Computed values

formula; symmetry; case; functional; remark; ω_max(Γ) [cm⁻¹]; experimental value
In₂La₃; #71; -2.4% biaxial strain in the (010) plane; DFT-PBEsol; without LO-TO splitting; 159; -
Sr2CuI6; C2/m; -; rVV10; without LO-TO splitting; 205; -
GeSi5; P3m1; at 1 GPa; DFT-PBEsol; without LO-TO splitting; 503; -
Li₂O; #225; +4.5% shear strain between [001] and [110]; DFT-PBEsol; without LO-TO splitting; 542; unstrained Li2O (antifluorite, Fm-3m): highest zone-centre phonon = 520 cm⁻¹ (powder, Raman spectroscopy)
SrCaS2; R-3m; -; DFT-PBEsol; without LO-TO splitting; 254; -
Ni2CuSb; Fm-3m; -; DFT-PBEsol; without LO-TO splitting; 218; -
Zn₂Mg₂S₃Te; #160; +1.5% biaxial strain in the (0001) plane, other dimensions held; DFT-PBEsol; without LO-TO splitting; 378; -
CrTiNa₂S₄; #10; -; DFT (r2SCAN); without LO-TO splitting; 341; -